We ran r²SCAN on TaW (010) (Cmmm) (13.9 Å film) and found that its density of states N(E) averaged over approximately EF ± 0.2 eV is 0.824 states/eV per atom.
When CdTiO3 (R3c) is calculated with LDA (VWN), the calculated E_gap is 2.43 eV. Experimentally, CdTiO3 (Pnma) has a band gap of 2.8 eV (powder, diffuse reflectance).
We ran GGA-PBE on CuPt-ordered Ga2PAs (11-20) (R3m) (4.0 Å film) and found that its surface energy σ is 0.49 J/m^2.
When a neutral Ni antisite on the Ge site in PdNiGe (P4/nmm) (24-atom cell) is calculated with GGA-PBEsol, the mean outward NN displacement Δr around the defect is 0.007 Å and the largest displacement of a host atom is 0.106 Å.